Compound & Space group & System & lab value & Theory & Remark & Result \\
\hline
rhombohedral HgZn₃S₃Se & R3m, No. 160 & neutral antisite Zn on the Hg sublattice (Zn_Hg), 32-atom host supercell & - & hybrid DFT (HSE06) & - & theoretical largest energy gap near the Fermi level 1.980 eV; theoretical HOMO-LUMO gap 1.980 eV \\
orthorhombic ordered AlP₀.₂Sb₀.₈ & Imm2, No. 44 & - & - & HLE16 & - & theoretical largest energy gap near the Fermi level 1.313 eV; theoretical HOMO-LUMO gap 1.313 eV \\
Li4Ca2MgSi2N6 & C2/m & - & - & DFT (r2SCAN) & - & theoretical largest energy gap near the Fermi level 3.802 eV; theoretical HOMO-LUMO gap 3.802 eV \\
orthorhombic Cs₂IrOCl₅ & Cmcm, No. 63 & - & - & hybrid DFT (HSE06) & - & theoretical largest energy gap near the Fermi level 2.589 eV; theoretical HOMO-LUMO gap 2.589 eV; max. atomic spin moment m_s 0.881 Bohr magnetons \\
cubic Lu₃Au₃Sb₄ & I4̄3d, No. 220 & substitutional As impurity at the Sb site (As_Sb), 1 of 16 replaced & - & hybrid DFT (HSE06) & - & theoretical largest energy gap near the Fermi level 1.012 eV; theoretical HOMO-LUMO gap 1.012 eV \\
YSc3In2N6 & C2 & C substituting for N (site 1 of 3), 1 in 18 & - & hybrid DFT (HSE06) & - & theoretical largest energy gap near the Fermi level 1.975 eV; theoretical HOMO-LUMO gap 0.000 eV \\
8H-SiC & P6₃mc, No. 186 & substitutional O impurity at the C site (O_C) (site 3 of 4), dopant: O, 12.5% & undoped SiC (8H, P63mc): band gap 2.86 eV (indirect, exciton gap) & vdW-DF3-opt2 & - & theoretical largest energy gap near the Fermi level 0.405 eV; theoretical HOMO-LUMO gap 0.000 eV \\
monoclinic Pb₄Cd₂SnTe₇ & Cm, No. 8 & substitutional Ag impurity at the Pb site (Ag_Pb) (site 2 of 4), 1 of 12 replaced & - & hybrid DFT (HSE06) & - & theoretical largest energy gap near the Fermi level 0.564 eV; theoretical HOMO-LUMO gap 0.000 eV \\
monoclinic WCl₄ & C2/m, No. 12 & substitutional Br impurity at the Cl site (Br_Cl) (site 1 of 3), 1 of 24 replaced & - & r2SCAN+rVV10 & - & theoretical largest energy gap near the Fermi level 0.892 eV; theoretical HOMO-LUMO gap 0.344 eV \\
SrSnO3 & Imma & Ir substituting for Sr, 1 in 8 & undoped SrSnO3 (Pnma): band gap 3.9 eV (powder, 295 K, UV-Vis-NIR reflectance) & hybrid DFT (HSE06) & - & theoretical largest energy gap near the Fermi level 1.623 eV; theoretical HOMO-LUMO gap 1.623 eV; total spin magnetic moment of the cell 3 Bohr magnetons \\
Cd5S2Te3 & Imm2 & - & - & DFT-PBEsol & doubtful: it relaxed to a cell whose proportions differ from the given one's by over 8% & theoretical largest energy gap near the Fermi level 0.286 eV; theoretical HOMO-LUMO gap 0.286 eV \\
monoclinic K₄HClBr₂ & P2/m, No. 10 & - & - & MS0 & - & theoretical largest energy gap near the Fermi level 4.666 eV; theoretical HOMO-LUMO gap 4.666 eV \\
monoclinic Pb₇S₃Se₄ & Cm, No. 8 & neutral Pb interstitial (Pbᵢ), 42-atom host supercell & - & HISS & - & theoretical largest energy gap near the Fermi level 0.403 eV; theoretical HOMO-LUMO gap 0.206 eV \\
monoclinic SnGe₂SiO₈ & P2/m, No. 10 & neutral missing Ge atom (v_Ge), 48-atom host supercell & - & DFT-PBEsol & doubtful: the moment doesn't fit the electron count, so bands are partly filled on this k-mesh & theoretical largest energy gap near the Fermi level 1.824 eV; theoretical HOMO-LUMO gap 0.000 eV \\
cubic Au₃TaSe₄ & P4̄3m, No. 215 & neutral antisite Se on the Au sublattice (Se_Au), 32-atom host supercell & - & mTASK & - & theoretical largest energy gap near the Fermi level 0.566 eV; theoretical HOMO-LUMO gap 0.000 eV \\
tetragonal Cs₂AuH₅ & I4mm, No. 107 & substitutional Ba impurity at the Cs site (Ba_Cs), 1 of 8 replaced & - & hybrid DFT (HSE06) & - & theoretical largest energy gap near the Fermi level 1.784 eV; theoretical HOMO-LUMO gap 0.000 eV \\
hexagonal MgMoN₂ & P6₃/mmc, No. 194 & substitutional Y impurity at the Mg site (Y_Mg), 1 of 8 replaced & - & DFT (r2SCAN) & doubtful: the moment doesn't fit the electron count, so bands are partly filled on this k-mesh & theoretical largest energy gap near the Fermi level 0.500 eV; theoretical HOMO-LUMO gap 0.000 eV \\
hexagonal InGaO3 & P63/mmc & Se substituting for O (4-fold site), 1 in 18 & undoped InGaO3 (β-Ga2O3 type, C2/m): band gap 3.3 eV (approximate) & DFT (LDA) & - & theoretical largest energy gap near the Fermi level 0.731 eV; theoretical HOMO-LUMO gap 0.731 eV \\
rhombohedral CaZnSbH & R3̄m, No. 166 & substitutional Ge impurity at the Sb site (Ge_Sb), 1 of 8 replaced & - & hybrid DFT (HSE06) & - & theoretical largest energy gap near the Fermi level 0.821 eV; theoretical HOMO-LUMO gap 0.000 eV \\
pyrite-type PbO₂ & - & substitutional Cu impurity at the Pb site (Cu_Pb), 1 of 8 replaced & undoped PbO2 (β, P42/mnm): optical gap 1.7 eV & HSE03 & doubtful: a hybrid seldom loses a moment, so this one has probably kept a false state from its start & theoretical largest energy gap near the Fermi level 0.274 eV \\
chalcopyrite CuAlTe₂ & - & substitutional Sn impurity at the Te site (Sn_Te), 1 of 16 replaced & undoped CuAlTe2 (chalcopyrite, I-42d): band gap 2.06 eV (300 K) & DFT (r2SCAN) & - & theoretical largest energy gap near the Fermi level 1.054 eV; theoretical HOMO-LUMO gap 0.000 eV \\
rhombohedral Bi₂Se₃ & R3̄c, No. 167 & substitutional Sn impurity at the Bi site (Sn_Bi), 1 of 12 replaced & undoped Bi2Se3 (tetradymite, R-3m): band gap 0.27 eV (298 K) & hybrid DFT (HSE06) & - & theoretical largest energy gap near the Fermi level 0.331 eV; theoretical HOMO-LUMO gap 0.000 eV \\
orthorhombic FrRb₄H₅ & Immm, No. 71 & substitutional Cl impurity at the H site (Cl_H) (site 1 of 3), 1 of 15 replaced & - & DFT (r2SCAN) & - & theoretical largest energy gap near the Fermi level 3.235 eV; theoretical HOMO-LUMO gap 3.235 eV \\
monoclinic Ba₂SrTi₃O₉ & Cm, No. 8 & substitutional Ca impurity at the Ba site (Ca_Ba), 1 of 4 replaced & - & GW (G0W0@PBE) & - & theoretical largest energy gap near the Fermi level 3.575 eV; theoretical HOMO-LUMO gap 3.575 eV \\